Crystal & Space group & System & Theory & Cell volume per atom [Å³/atom] & measured \\
\hline
Pd₂CoAl intermetallic & P3m1 & P = 2.5 GPa & PBEsol & 13.3 & - \\
ordered Mg₀.₇₅Zn₀.₂₅O & R3̄m & - & SevenNet-l3i5 (machine-learned potential) & 9.8 & - \\
PtGeSi & I4̄m2 & - & MACE-MPA-0 (machine-learned potential) & 17.2 & - \\
LiZrS2 & R3m & - & LDA & 17.2 & - \\
ordered W₀.₅Mo₀.₅N & R3 & - & MACE-MPA-0 (machine-learned potential) & 9.9 & - \\
hafnium tungsten nitride (HfWN₂) & P6̄m2 & - & PBEsol & 10.6 & - \\
theta-Al₂O₃ & - & P = 10 GPa & PET-OMAD-S+D3(BJ) (machine-learned potential) & 8.8 & Al2O3 (C2/m) at ambient pressure: volume 9.37 Å³/atom (diffraction) \\
GeSiO4 & Cmmm & - & MACE-MPA-0 (machine-learned potential) & 8.9 & - \\
cubic perovskite BaBiO₃ & - & R32 starting configuration & MACE-MPA-0 (machine-learned potential) & 17.3 & BaBiO3 (C2/m): volume 16.35 Å³/atom (diffraction) \\
Hf6ZrN7 & C2/m & +1.6% biaxial strain in the (001) plane & PET-OMat-S (machine-learned potential) & 12.0 & - \\
lithium manganese oxide (LiMn₄O₈) & R3̄m & - & PET-OMat-S (machine-learned potential) & 11.5 & LiMn4O8 (P213): volume 10.42 Å³/atom (293 K, diffraction) \\
LuSbAs & C2 & +3% uniaxial strain along [010] & PET-OMat-S (machine-learned potential) & 24.5 & - \\